Formula; Symmetry; System; Theory; Remark; Result; expt.
Y2ZrO5; C2/c; neutral O vacancy (site 2 of 3), 32-atom cell; HSE06; -; "mean radial displacement of the defect's first coordination shell (positive outward) 0.017 angstrom; max. displacement of host atoms 0.044 angstrom"; -
monoclinic Sr3Cd2P4(010) surface; C2/m; 4.3 Å film; HSE06; -; computed bandgap energy 0.85 eV; -
tetragonal La2Ir3CoSi4; P-4m2; -; HSE06; -; mean density of states in a window of roughly ±0.4 eV centred on EF 0.271 states/eV per atom; -
LaZr8; I4/mmm; (001) surface, 6.8 Å film; HSE06; -; work function φ 3.35 eV; -
tetragonal CoNi2Cu; P4/mmm; neutral vacancy on the cobalt sublattice, 32-atom cell; r²SCAN; -; "mean density of states in a window of roughly ±0.4 eV centred on EF 0.838 states/eV per atom; spin polarisation near the Fermi level -64.66 %; cell spin magnetic moment 23.21 Bohr magnetons; largest on-site spin moment 2.082 Bohr magnetons"; -
rhombohedral Ag2CuAl2(11-20) surface; R3m; 5.7 Å film; HISS; doubtful: it includes the strain energy of another functional's geometry; surface energy 0.98 J/m^2; -
Sc2Ga2GeO8; C2/m; neutral O vacancy (next to 2 Ga and 1 Ge), 26-atom cell, from the pure elements; LDA; doubtful: it includes the strain energy of another functional's geometry; ΔEf 5.68 eV; -
triclinic H3Sn2PCO3Cl2; P-1; silicon at the phosphorus position, 1 in 4; rVV10; -; "length of lattice vector a 4.790 angstrom; b-axis lattice constant 6.786 angstrom; unit-cell edge length c 12.52 angstrom; mean dopant–neighbour distance over the 3 closest atoms 1.661 angstrom; relative change in volume per atom 3.285 %"; -
tetragonal SrCa3Ag2Pd2; P-4m2; -; MACE-MPA-0 (machine-learned potential); -; "GH 16.52 GPa; isotropic Young's modulus in the Voigt–Reuss–Hill (VRH) scheme 43.25 GPa; maximum phonon frequency at Γ (simulation cell) 171.3 cm^-1; mixing energy relative to SrCa3Pd4 and SrCa3Ag4 in the P4/mmm structure 3.996 meV/atom; ν_VRH 0.309; polycrystalline longitudinal elastic wave velocity vl 3.352 km/s"; -
chalcopyrite MgSiP2; -; ruthenium at the magnesium position, 1 in 10; SOGGA; -; ΔE_sub 2.26 eV; -
orthorhombic Mg2GeO4(001) surface; Fddd; 8.1 Å film; GGA-PBEsol; -; computed lowest direct bandgap 2.870 eV; Mg2GeO4 (spinel, Fd-3m): optical gap 5.1 eV (film, spectroscopic ellipsometry)
monoclinic ZrTi2NiSi4; Pm; tungsten at the titanium position (4-fold site), 25% W; HSE06; -; mean density of states in a window of roughly ±0.4 eV centred on EF 0.330 states/eV per atom; -
tetragonal Co2WSi3; P-4m2; molybdenum at the tungsten position, 1 in 4; GGA-PBEsol; -; ΔE_sub -0.24 eV; -
trigonal Fe6BSi2; P31m; -; GGA-PBEsol; -; "mean density of states in a window of roughly ±0.4 eV centred on EF 0.711 states/eV per atom; spin polarisation near the Fermi level -39.18 %; largest on-site spin moment 2.145 Bohr magnetons"; -
Ba3PbMg2F12; Amm2; -; HSE06; -; average distance between Pb and its 12 nearest neighbours 2.978 angstrom; -
rhombohedral CaPd4Ga2Al(10-10) surface; R-3m; 5.0 Å film; GGA-PBEsol; -; work function φ 3.98 eV; -
CoNi2Cu2Al5; P4mm; In substituting for Al (next to 6 Al, 4 Co and 4 Cu), 1 in 20; GGA-PBEsol; -; ΔE_sub 1.44 eV; -
CaPb2O2Cl2; C2/m; -; HSE06; doubtful: it includes the strain energy of another functional's geometry; formation energy -1.76 eV/atom; -
trigonal Ni2AgIn2(10-10) surface; P-3m1; 11.2 Å film; r²SCAN; -; "⟨dNN⟩ 2.548 angstrom; slab thickness between the outermost nuclei 10.10 angstrom; separation of the closest pair of atoms 2.441 angstrom"; -
TlHfS2F; P21/m; neutral Hf vacancy, 30-atom cell; vdW-DF3-opt2; -; "computed widest DOS gap near the Fermi level EF 0.900 eV; computed energy separation between the highest filled and lowest empty states 0.900 eV"; -
wolframite-type ScNbO4; -; vanadium at the niobium position, 12.5% V; HSE06; -; "computed widest DOS gap near the Fermi level EF 4.306 eV; computed energy separation between the highest filled and lowest empty states 4.306 eV"; undoped ScNbO4 (monoclinic wolframite-type, P2/c): band gap 4.8 eV (powder, UV-vis diffuse reflectance)
tetragonal BeAg2SnS4; I-42m; -; GGA-PBEsol; -; computed bandgap energy 0.24 eV; -
tetragonal Sn6SiO8; I-4m2; sodium at the tin position, 1 in 12; PBE0; -; computed energy separation between the highest filled and lowest empty states 0.000 eV; -
ScIrAl2; -; slab model of the (001) surface, about 14 Å thick (on the ordered crystal's own axes), with Tl for the outermost Al; r²SCAN; -; work function φ 4.02 eV; -